Simulation summary

| crystal | symmetry | case | functional | remark | calculated minimum direct band gap [eV] | experiment |
|---|---|---|---|---|---|---|
| PbFCl-type zirconium oxide sulfide | - | ε_[110] = +2%, uniaxial | PW91 | - | 0.781 | - |
| tetragonal SnSiO$_4$ | I4$_1$/amd | - | MS2 | - | 2.760 | - |
| GeZrO4 | Cmmm | - | HSE06@PBE | - | 3.067 | - |
| cuprite dicopper oxide | - | - | HSE03 | - | 1.824 | band gap 2.1 eV (298 K) |
| InAl5N6 | P3m1 | - | HSE06@PBE | - | 2.627 | - |
| Mg2Hg4S5Se | P3m1 | - | HSE06@PBE | - | 0.957 | - |
| monoclinic Ga$_2$In$_4$P$_3$As$_3$ | Cm | - | PBE+SOC | - | 0.275 | - |
| rhombohedral magnesium diiodide | R$\bar{3}$m | biaxial ε$_∥$ = -2.4%, (0001) plane | GW (G₀W₀@PBE) | - | 5.293 | - |
| orthorhombic Mg3SSeTe | Imm2, no. 44 | - | DFT (PBEsol) | - | 1.990 | - |
| Zr2HfTiO8 | P1 | +1% biaxial strain in the (100) plane | TPSS | - | 2.967 | - |
| tetragonal SnMgO$_2$ | P4mm | under 2 GPa pressure | HSE06@PBE | - | 2.543 | - |
| tetragonal NaLi$_4$F$_5$ | I4/mmm | +2.25% shear deformation between [001] and [100] | DFT (PBEsol) | - | 7.812 | - |
| Cs6OCl4 | R-3c | +2% biaxial strain in the (0001) plane | HSE06 hybrid DFT | - | 3.006 | - |
| monoclinic InGa$_2$BN$_4$ | Pm | - | PW91 | - | 1.363 | - |
| cubic lithium chloride | Fm$\bar{3}$m | keeping the LiBr lattice | PBE0@PBE | - | 7.543 | unstrained LiCl (Fm-3m): optical gap 8.6 eV (lowest absorption peak) |
| trigonal potassium germanium fluoride | - | ε = +1% along [0001], all other strain components zero | HSE06@PBE | - | 8.457 | - |
| Pb3ZrTi2O9 | Pmm2 | - | HSE03 | - | 3.474 | - |
| tetragonal YSi$_2$TaO$_8$ | I$\bar{4}$m2 | - | HSE06@PBE | - | 5.522 | - |
| AlSb | F-43m | - | DFT (PBEsol) | - | 1.448 | smallest direct gap 2.22 eV (zincblende, 298 K, electroreflectance) |
| CdHgZn2Se4 | P3m1 | - | DFT (PBEsol) | doubtful: the gap is so narrow that the bands may be crossed or inverted | 0.094 | - |
| cryolite-type Na3ScCl6 | - | - | HSE06 hybrid DFT | - | 5.684 | - |
| monoclinic SnSiSe$_4$ | C2 | biaxial ε$_∥$ = -1.5%, (010) plane | GLLB-SC | - | 1.965 | - |
| tetragonal silicon(IV) sulfide | I$\bar{4}$2d | biaxial ε$_∥$ = +0.8%, (001) plane | WC | - | 3.023 | - |
| monoclinic Ga$_4$InAlAs$_6$ | Cm | biaxial ε$_∥$ = +3.6%, (001) plane | PBE0@PBE | doubtful: a single step from semilocal orbitals may not be sound here | 0.738 | - |